| Crystal | Symmetry | observed | Theory | Result |
|---|---|---|---|---|
| orthorhombic Co2 In3 La7 | Cmmm, No. 65 | - | DFT (r2SCAN) | unscreened free-carrier plasma energy ħω_p 2.61 eV; unscreened plasma energy (minimum over polarisation directions) 1.71 eV; position of the lowest plasmon resonance 10.93 eV; localized surface plasmon resonance quality factor −ε1/ε2 at 633 nm 0.12; percentage of solar radiation absorbed by an opaque slab 40 %; T_vis of a 10 nm film 25 % |
| cubic Al1 Rh2 Zr1 | Fm-3m, No. 225 | - | DFT (r2SCAN) | unscreened free-carrier plasma energy ħω_p 4.32 eV; position of the lowest plasmon resonance 15.69 eV; percentage of solar radiation absorbed by an opaque slab 53 %; T_vis of a 10 nm film 42 %; average imaginary part of the interband relative permittivity (800–2500 nm) 18 |
| monoclinic Au1 Ca4 Pt1 | C2/c, No. 15 | - | DFT (r2SCAN) | unscreened free-carrier plasma energy ħω_p 2.99 eV; unscreened plasma energy (minimum over polarisation directions) 2.53 eV; position of the lowest plasmon resonance 9.24 eV; localized surface plasmon resonance quality factor −ε1/ε2 at 633 nm 1.0; percentage of solar radiation absorbed by an opaque slab 34 %; T_vis of a 10 nm film 47 % |
| Pb | Fm-3m | plasma energy 7.36 eV (from a Drude fit to permittivity) | DFT (r2SCAN) | unscreened free-carrier plasma energy ħω_p 9.43 eV; position of the lowest plasmon resonance 12.49 eV; interband transition threshold 0.69 eV; localized surface plasmon resonance quality factor −ε1/ε2 at 633 nm 0.41; percentage of solar radiation absorbed by an opaque slab 23 %; T_vis of a 10 nm film 14 % |